Computed values

Calculations on CrB-type SrSi (Cmcm) with PBEsol+SOC yield a D(E) averaged from about 0.2 eV below to about 0.2 eV above E_F of 0.393 states/eV per atom and a mean Fermi speed of 3.819 10⁵ m/s.

Calculations on Co3Fe3Si2 (R3m, #160) (+1% isotropic strain within the (0001) plane) with DFT (LDA) yield an atomic volume of 10.5 A^3/atom.

Calculations on NbTaLiNaO6 (R3, #146) (+1.5% isotropic strain within the (11-20) plane) with DFT (PBE) yield an elastic strain energy of 2.748 meV per atom and an average of the two in-plane principal stresses (tension taken as positive) of 2.693 GPa.

Calculations on ilmenite-type magnesium metasilicate with rigid-ion Morse (force field) yield an atomic volume of 9.3 A^3/atom. In experiments on it, the volume is 8.75 Å³/atom (diffraction).

Calculations on Hg5SeTe4 (I4/mmm) with revTPSS yield a D(E) averaged from about 0.2 eV below to about 0.2 eV above E_F of 0.569 states/eV per atom.

With DFT (r2SCAN), we obtain for Hf2WSiO8 (Pm, #6) (at 3 gigapascals) an atomic volume of 10.8 A^3/atom.

With DFT (PBE), we obtain for Sr2LiGe3 (Pnnm, #58) ([010] axis strained uniaxially by -1%) a D(E) averaged from about 0.4 eV below to about 0.4 eV above E_F of 0.238 states/eV per atom.

With TPSS, we obtain for PbS2O5 (P21/c, #14) an electron band mass of 1.63 mₑ.

With r2SCAN+rVV10, we obtain for La2Ni2Ga3Al (Amm2) (-3% biaxial strain in the (010) plane) an atomic volume of 18.9 A^3/atom.

Calculations on 4H-silicon carbide (initial symmetry P63mc, configuration 1) with non-SCC DFTB (tight binding) yield an atomic volume of 10.5 A^3/atom. As measured, SiC (24-layer polytype, R3m) has a volume of 10.37 Å³/atom (diffraction).

Calculations on WHfO5 (Pmm2, #25) (using the TiWO5 cell parameters) with DFT (PBE) yield a mean distance to the closest neighbouring atom of 1.872 angstrom and an average Hf-site bond length (2 nearest neighbors) of 1.926 angstrom.

With MACE-MPA-0 (machine-learned potential), we obtain for Ti3Sr2BaO9 (P-3m1, #164) a single-crystal elastic constant C44 of 101.4 GPa, a Poisson's ratio (Voigt–Reuss–Hill average) of 0.245, a polycrystalline longitudinal sound velocity of 7.725 km/s, an aggregate shear-wave velocity V_S of 4.487 km/s and a Debye temperature (elastic) of 637.9 K.

With DFT (LDA), we obtain for VMg2O4 (Fd-3m, #227) (FM ordering) an atomic volume of 10.0 A^3/atom.

Calculations on AlCdInO4 (R3m) with SevenNet-0 (machine-learned potential) yield an atomic volume of 12.7 A^3/atom.

With DFT (r2SCAN), we obtain for Cd4S2SeTe (Pm, #6) a hole conductivity effective mass (directional harmonic mean) of 0.293 mₑ.

With CHGNet 0.3.0+D3(BJ) (machine-learned potential), we obtain for LiC (Immm, #71) (-2.4% isotropic strain within the (001) plane) an elastic strain energy of 4.144 meV per atom and an average of the two in-plane principal stresses (tension taken as positive) of -2.139 GPa.

Calculations on ordered Sn0.3Ge0.4Si0.3 (Cm, #8) (+1% isotropic strain within the (11-20) plane) with DFT (r2SCAN) yield an atomic volume of 25.8 A^3/atom.

With HSEsol, we obtain for HfGeO4 (P21/c) a calculated E_g of 4.00 eV.

With vdW-DF-C09, we obtain for Bh PtCo (at 4 gigapascals) a D(E) averaged from about 0.2 eV below to about 0.2 eV above E_F of 0.981 states/eV per atom, a mean Fermi speed of 3.670 10⁵ m/s, a spin polarization ratio near the Fermi energy of -64.05 % and a largest local magnetic moment (spin contribution) of 1.835 Bohr magnetons. Experiment gives PtCo (P4/mmm) at ambient pressure an ordered moment of 1.7 μB (powder, for Co, neutron diffraction).

With TPSS, we obtain for cubic perovskite cesium calcium bromide (Pm-3m, #221) (at 3 gigapascals) a calculated direct band gap of 5.124 eV.

Calculations on CrAgSeTe (R3m, #160) (-3% isotropic strain within the (0001) plane) with optB88-vdW yield an atomic volume of 27.3 A^3/atom.

With DFT (PBEsol), we obtain for ZrAl2SrO6 (R32, #155) a ρ_calc of 5.357 g/cm^3, a mean distance to the closest neighbouring atom of 1.956 angstrom, a cell length a of 5.262 angstrom, a c-axis length of 12.75 angstrom and an average Al-site bond length (6 nearest neighbors) of 1.906 angstrom.

Calculations on Bi2Mg2Ca (P-3m1, #164) ([1-100] axis strained uniaxially by +0.5%) with PET-OMat-S (machine-learned potential) yield an elastic strain energy of 0.117 meV per atom and a uniaxial normal stress (compression negative) of 0.252 GPa.

Calculations on RuTiBa2O6 (P4/mmm, #123) (-1.5% isotropic strain within the (001) plane) with DFT (PBEsol) yield a cell length a of 3.903 angstrom, a c-axis length of 8.076 angstrom, a ρ_calc of 7.012 g/cm^3, a mean distance to the closest neighbouring atom of 2.122 angstrom, a smallest first-neighbour distance of titanium of 1.952 angstrom and a distance from titanium to the furthest atom in its first coordination sphere of 1.993 angstrom.

With DFT (r2SCAN), we obtain for nisbite (nickel diantimonide) (-1.6% isotropic strain within the (010) plane) an atomic volume of 20.6 A^3/atom. As measured, unstrained NiSb2 (Pnnm) has a volume of 19.00 Å³/atom (diffraction).

Calculations on PtTiSe2Te2 (P-3m1, #164) (at 2 gigapascals) with hybrid DFT (HSE06) yield a calculated E_g of 0.00 eV.

With optB88-vdW, we obtain for CdCu (Pm-3m, #221) (+0.5% isotropic strain within the (001) plane) an atomic volume of 16.4 A^3/atom.

With DFT (PBE), we obtain for pyrite-type magnesium ditelluride (Pa-3, #205) (+0.75% isotropic strain within the (111) plane) an elastic strain energy of 0.778 meV per atom and an average of the two in-plane principal stresses (tension taken as positive) of 0.560 GPa.

Calculations on Nd2SbO2 (I4/mmm, #139) (-1% isotropic strain within the (110) plane) with DFT (PBE) yield a spin polarization ratio near the Fermi energy of 91.12 %, a largest local magnetic moment (spin contribution) of 2.888 Bohr magnetons and an average of the two in-plane principal stresses (tension taken as positive) of -1.160 GPa.

With PET-OMAD-S (machine-learned potential), we obtain for ZrTiN2 (P-6m2) (+0.75% biaxial strain in the (0001) plane) a lowest ω_opt(Γ) (< 0 if imaginary) of 195.3 1/cm.

Calculations on Sn2SSe (R-3m) (-1% biaxial strain in the (10-10) plane) with PET-OMAD-S (machine-learned potential) (remark: without LO-TO splitting) yield a highest optical phonon frequency at Γ of 174 1/cm.

With r2SCANh, we obtain for Ag2ClF (P4/mmm, #123) a calculated E_g of 1.59 eV.